DFT results

NaLiCrO4 (Cmcm) | PET-OMat-S (machine-learned potential) | average volume per atom: 13 A^3/atom
sphalerite (ZnS), under biaxial strain of +2% in the (001) plane, other dimensions fixed | GGA-PBEsol | mean nearest-neighbour (NN) spacing: 2.351 angstrom | minimum first-shell distance around S: 2.351 angstrom | longest S bond length in the first coordination shell: 2.351 angstrom
AuLi3 (Fm-3m, #225) | revPBE | elastic constant C44: 27.74 GPa | Poisson's ratio (Hill): 0.356
Co8NbAl2Ti (P3m1, #156) | GGA-PBEsol | enthalpy of formation: -0.3 eV/atom
Zr2S2SeTe, free-standing 2D crystal | BLYP | IP: 4.8 eV
In2Cu3ScO6 (C2/m, #12) | GGA-PBE | unit-cell parameter a: 11.78 angstrom | cell length b: 3.320 angstrom | lattice constant c: 9.628 angstrom | crystal density: 5.582 g/cc | mean nearest-neighbour (NN) spacing: 1.933 angstrom | ∠(a, c) of the conventional cell: 117.5 degrees
TaGeSi (I4mm, #107) | GGA-PBEsol | DOS at the Fermi level: 0.276 states/eV per atom | average Fermi velocity: 7.890 10⁵ m/s
TaZr (Cmmm, #65) | PET-OMat-S (machine-learned potential) | enthalpy of formation: 0.2 eV/atom
LuCl3 (P6_3/m, #176), keeping the LaCl3 lattice | HSE03 | theoretical band gap E_g: 5.5 eV
ZnCdSSe (Pmm2, #25), under biaxial strain of +2% in the (010) plane | SevenNet-l3i5 (machine-learned potential) | average volume per atom: 25 A^3/atom
Ti2SiGe (P-6m2, #187) | GGA-PBEsol | lowest optical-branch frequency at the BZ center (negative for an imaginary mode): 179.3 cm^-1
SnGe2Te3 (P-3m1) | HSE | theoretical band gap E_g: 0.2 eV
Sb2SeTe2 (R3m, #160) | rev-vdW-DF2 | theoretical band gap E_g: 0.2 eV; vs expt.: Sb2SeTe2 (alloy, R-3m): band gap = 0.42 eV (98 K, FTIR)
Ga2Se3 (R-3c, #167), P = 2 GPa | SevenNet-0 (machine-learned potential) | average volume per atom: 22 A^3/atom; vs expt.: Ga2Se3 (Cc) at ambient pressure: volume = 24.56 Å³/atom (diffraction)
Sr2TiNbO6 (P4/mmm), +0.8% biaxial strain in the (100) plane | DFT-LDA | near-Fermi-level density of states (DOS, window half-width ≈ 0.2 eV): 0.213 states/eV per atom
α-cristobalite SiO2 (P4_12_12, #92) | Tersoff (force field) | average volume per atom: 15 A^3/atom; vs expt.: volume = 14.40 Å³/atom (338 K, diffraction)
AlAg2Li (Fm-3m, #225) | GGA-PBEsol | enthalpy of formation: -0.3 eV/atom
hcp Nb | PET-MAD-S 1.6 (machine-learned potential) | average volume per atom: 19 A^3/atom; vs expt.: Nb (Im-3m): volume = 18.56 Å³/atom (diffraction)
MgSnSe2 (R-3m, #166) | PET-OMat-S (machine-learned potential) | lowest optical-branch frequency at the BZ center (negative for an imaginary mode): 56.67 cm^-1
Sn3ZrSe8 (P-3m1, #164), under biaxial strain of -0.75% in the (0001) plane | r²SCAN | hole eff. mass (directional harmonic avg.): 0.548 m_0
NbNaO2 (R-3m, #166) | MACE-MPA-0 (machine-learned potential) | enthalpy of formation: -2.1 eV/atom
HfSi3C2Ge2 (P3m1, #156), P = 15 GPa | PET-OMat-S (machine-learned potential) | average volume per atom: 14 A^3/atom
Ag2TaNbO6 (R3), +1.2% biaxial strain in the (0001) plane | TPSS | hole eff. mass (directional harmonic avg.): 2.014 m_0
delta′-NbN, starting from the NiAs-type structure | PET-MAD-S 1.6 (machine-learned potential) | average volume per atom: 11 A^3/atom; vs expt.: volume = 10.55 Å³/atom (diffraction)